DFT results

WC run on HfNi2Sb (10-10) (space group P63/mmc, No. 194), 10.8 Å slab finished: theoretical bandgap = 0.00 eV
vdW-DF run on cubic CdTe (110), 6.9 Å slab finished: IP = 5.20 eV [experiment: ionisation energy 5.78 eV ((110) face, photothreshold)]
PET-OMat-S (machine-learned potential) run on Ti4CdAlC2 (space group P-6m2, No. 187) finished: formation energy from the elements = -0.66 eV per atom
DFT-LDA run on calcite-type GaBO3, Sn substituting for B, on 1 of 8 sublattice sites (remark: doubtful: it includes the strain energy of another functional's geometry) finished: substitutional energy = 6.95 eV
DFT-LDA run on LiZn, film with its surfaces parallel to the (111) planes, ~11 Å thick, outermost Li replaced by Cd finished: work function φ = 4.26 eV
GGA-PBE run on ordered GaP0.4As0.6 (space group Cm, No. 8), neutral Ga-on-P antisite defect (site 2 of 2), supercell of 30 atoms finished: average outward relaxation of the first-neighbor shell around the defect = 0.041 Å, largest displacement magnitude among host-lattice atoms = 0.069 Å
DFT-LDA run on Cu3Au-type Pt3Zn finished: average volume per atom = 14.2 Å^3/atom [experiment: volume 14.75 Å³/atom (diffraction)]
SevenNet-l3i5 (machine-learned potential) run on Ru3IrNi2Al6 (space group P4mm, No. 99), Cu substituting for Ni (site 2 of 2), on 1 of 4 sublattice sites finished: substitutional energy = 0.77 eV
CHGNet 0.3.0 (machine-learned potential) run on ordered Hg0.5Zn0.5Se0.5Te0.5 (11-20) (space group R3m, No. 160), 8.8 Å slab finished: E_surf = 0.07 J m⁻²
GGA-PBEsol run on ordered Ba0.5Sr0.5Rh2Ge2 (space group C2/m, No. 12), neutral Ge vacancy (site 2 of 2), 30-atom host supercell, chemical potentials taken from the elemental phases finished: formation enthalpy = 2.89 eV
GGA-PBE run on YScN2 (110) (space group P4/mmm, No. 123), 16.6 Å slab finished: IP = 3.22 eV
GGA-PBEsol run on ThCr2Si2-type SrCo2P2 (101) (space group I4/mmm, No. 139), 3.5 Å slab finished: largest local spin magnetic moment μ_spin = 0.637 μ_B
GGA-PBE run on NbW2 (001) (space group I4/mmm, No. 139), 9.7 Å slab finished: E_surf = 4.33 J m⁻²
r2SCAN meta-GGA run on NaLiMnTa3O8 (space group R3m, No. 160) finished: theoretical bandgap = 0.64 eV
r2SCAN meta-GGA run on GeSi3C3Sn (space group P3m1, No. 156), neutral Si vacancy (site 1 of 3), supercell of 32 atoms finished: density of electronic states g(E) within roughly 0.4 eV on either side of the Fermi level = 0.161 states/eV per atom
DFT-LDA run on monoclinic GaAlO3 (001), 11.0 Å slab finished: E_surf = 2.37 J m⁻²
GGA-PBE run on Li2TiMoO6 (space group R3, No. 146) finished: a = 5.107 Å, lattice parameter c = 13.76 Å
optB86b-vdW run on ZrN (space group P63/mmc), (10-10) surface, 8.2 Å film finished: theoretical bandgap = 0.00 eV [experiment: bulk ZrN (phase not stated): band gap 0 eV (metallic, no gap)]
SevenNet-l3i5 (machine-learned potential) run on Ba2SnPbO6 (space group I4/m) finished: formation energy from the elements = -1.93 eV per atom
GGA-PBEsol run on filled skutterudite LaFe4P12 (remark: doubtful) finished: density of electronic states g(E) within roughly 0.4 eV on either side of the Fermi level = 0.298 states/eV per atom
GGA-PBEsol run on In2CS (11-20) (space group P3m1, No. 156), 7.6 Å slab finished: IP = 4.98 eV
GGA-PBE run on ordered Hf0.5Ti0.5O2 (100) (space group I-4m2, No. 119), 3.9 Å slab finished: theoretical lowest direct bandgap = 4.091 eV
PBE+D2 run on MoSTe (space group Cm, No. 8), nanosheet, 1 ML (remark: doubtful: it includes the strain energy of another functional's geometry) finished: formation energy from the elements = -0.47 eV per atom
HSE06@PBE run on GaAlS3 (001) (space group C2/m, No. 12), 20.6 Å slab finished: electron affinity (EA) = 4.89 eV